- In<sub>6</sub>SbBi in No. 187: DFT-PBE (remark: doubtful) mean density of states in a window of roughly ±0.2 eV centred on E<sub>F</sub> 0.558 states/eV per atom
- Y<sub>2</sub>CoGa<sub>8</sub> in No. 123, uniaxially strained by -1% along [001]: MACE-MPA-0 (machine-learned potential) volume per atom 18 Å³/atom
- Rb2Fe2Ta4O13 in C2/m: PBE+U unit-cell parameter a 16.89 angstrom, b lattice parameter 3.946 angstrom, unit-cell parameter c 9.581 angstrom, conventional unit cell angle β 101.4 °
- ordered Sn<sub>0.5</sub>Ge<sub>0.5</sub>S<sub>2</sub> in No. 10, applied [010]–[001] shear of +6.75%: PET-OMat-S+D3(BJ) (machine-learned potential) strain-induced change in total energy 14.37 meV per atom, τ 3.220 GPa
- Ba<sub>2</sub>Mg<sub>2</sub>FeF<sub>10</sub> in No. 12: PBE+U formation energy -3.7 eV atom⁻¹
- PbCdSSe in No. 25: PET-OMat-S (machine-learned potential) (remark: without LO-TO splitting) ω<sub>max</sub>(Γ) 211 1/cm
- MgRuO3 in R-3: DFT-PBE mean density of states in a window of roughly ±0.2 eV centred on E<sub>F</sub> 0.370 states/eV per atom, near-E<sub>F</sub> spin polarization -94.24 %
- ordered Mg<sub>0.5</sub>Zn<sub>0.5</sub>Se in No. 166, uniaxially strained by +2% along [0001]: DFT-PBE ⟨ε<sub>⊥</sub>⟩ -0.438 %
- AlS, sheet, on the lattice of GaS: optB88-vdW softest optical mode frequency at q = 0 (negative if unstable) 85.44 1/cm
- ZrSn2S6 in C2/m, -2.25% biaxial strain in the (001) plane: GW (G0W0 from PBE) theoretical bandgap energy 1.7 eV
- BaSrTi2O6 in P4/mmm, -3% biaxial strain in the (110) plane: DFT-HSE06 theoretical smallest direct gap 3.149 eV [observed: BaSrTi2O6 (alloy, Pm-3m): smallest direct gap = 3.96 eV (film, optical transmittance)]
- C14 TiCr2 in P63/mmc: SCAN (remark: doubtful: it includes the strain energy of another functional's geometry) formation energy -0.1 eV atom⁻¹
- Nb<sub>5</sub>Si<sub>3</sub> in No. 193, (11-20) biaxial strain, ε = -3%: DFT-PBEsol (remark: doubtful: the average over energy may be far from the value at the Fermi level itself, and can even change the other way) mean density of states in a window of roughly ±0.4 eV centred on E<sub>F</sub> 0.666 states/eV per atom
- MnPtF<sub>6</sub> in No. 148: DFT-PBE (remark: not the ground state) G<sub>H</sub> 21.27 GPa, E<sub>VRH</sub> 49.06 GPa, c<sub>11</sub> 46.24 GPa, c<sub>12</sub> -4.70 GPa, c<sub>13</sub> 23.20 GPa, c<sub>33</sub> 63.44 GPa
- BaCdAsF in No. 129, uniaxially strained by +3% along [001]: DFT-r2SCAN electron effective mass m* 0.26 mₑ
- HfZrN2 in P-6m2, -1.5% biaxial strain in the (11-20) plane: DFT-PBE unit-cell parameter a 3.143 angstrom, unit-cell parameter c 5.387 angstrom, volumetric mass density 10.61 g/cm³, avg. NN distance r<sub>NN</sub> 2.242 angstrom, shortest Zr nearest-neighbour distance 2.262 angstrom, longest Zr bond length in the first coordination shell 2.290 angstrom
- Pb<sub>2</sub>ZrHfO<sub>6</sub> in No. 25: WC theoretical bandgap energy 2.1 eV
- NiCl2 in P-3m1: vdW-DF-cx volume per atom 19 Å³/atom [observed: NiCl2 (R-3m): volume = 20.31 Å³/atom (diffraction)]
- Zr<sub>2</sub>NbWC<sub>4</sub> in No. 12: DFT-PBEsol volume per atom 12 Å³/atom
- Fe3CoPt3Ni5 in Pmm2, +1% biaxial strain in the (001) plane: EAM (force field) strain-induced change in total energy 0.785 meV per atom, half-trace of the in-plane stress tensor (compression negative) 1.087 GPa
- CsCl-type LaMg: DFT (LDA) mean density of states in a window of roughly ±0.2 eV centred on E<sub>F</sub> 0.973 states/eV per atom, average electron speed at the Fermi level 3.955 10⁵ m/s
- K5SnAs3 in P21/c: HSE06@PBE theoretical bandgap energy 1.3 eV
- Ti<sub>2</sub>N<sub>2</sub>O in No. 36, uniaxially strained by -3% along [100]: GW (G0W0 from PBE) theoretical bandgap energy 3.4 eV
- MnCuZnAl in No. 99, pressure: 4 GPa: DFT (LDA) net spin moment 0.6 μB per atom